Calculated properties

Ta2CS (space group Amm2), +2.4% biaxial strain parallel to (001); revPBE; theoretical band gap 0.00 eV
CdMn6CrO12 (space group R-3); PBE+U; magnetization M 1.30 μB per atom
IrMn (space group C2/m), +1.5% biaxial strain parallel to (001); DFT-PBEsol; a-axis lattice constant 4.682 Å; lattice parameter b 2.723 Å; unit-cell parameter c 4.461 Å; density ρ 15.40 g/cc; mean nearest-neighbour distance 2.608 Å; shortest bond length from Ir to its first coordination sphere 2.608 Å
CsCl-type CsI, at p = 1.5 GPa; PET-OMat-S (machine-learned potential); mean atomic volume 45.5 Å³/atom; vs experiment: CsI (Pm-3m) at ambient pressure: volume 47.62 Å³/atom (diffraction)
CaCoF4 (space group Cmmm); PBEsol+U; maximum site-projected spin moment 2.791 μB
Al2SbAs (space group P-4m2), at p = 4 GPa; AM05; theoretical minimum direct band gap 0.747 eV
MnP-type NiSi (space group Pnma), biaxially strained by +2% in the (001) plane, cell otherwise fixed; DFT-PBEsol; density of electronic states g(E) within roughly 0.2 eV on either side of the Fermi level 0.285 states/eV per atom
RuNbO4 (space group Cmmm), -1.2% biaxial strain parallel to (001); DFT-PBE; density of electronic states g(E) within roughly 0.2 eV on either side of the Fermi level 0.686 states/eV per atom; spin polarisation near the Fermi level -45.61 %; maximum site-projected spin moment 0.649 μB; strain energy per atom 3.169 meV per atom; avg. in-plane stress (+ = tension) -1.763 GPa
InS (space group R3m); DFT (LDA); theoretical band gap 0.50 eV; vs experiment: InS (Pnnm): band gap 1.9 eV (single crystal, 300 K, optical measurements)
Fe2PdNi9 (space group Cmmm); EAM (force field); lowest zone-centre optic mode frequency (negative when imaginary) 81.15 cm^-1
CO2 (space group C2); DFT-PBEsol; lowest zone-centre optic mode frequency (negative when imaginary) 144.7 cm^-1; mean high-frequency relative permittivity 2.800
InGaAl2Sb4 (space group Cm), +1% [001] uniaxial strain; DFT-PBEsol; strain energy per atom 0.608 meV per atom; uniaxial stress (tension positive) 0.730 GPa